First-principles data

Compound	Symmetry	Method	Volume [Å³/atom]	measured
PrNi	Cmcm	PBE+D3	22	volume = 22.06 Å³/atom (diffraction)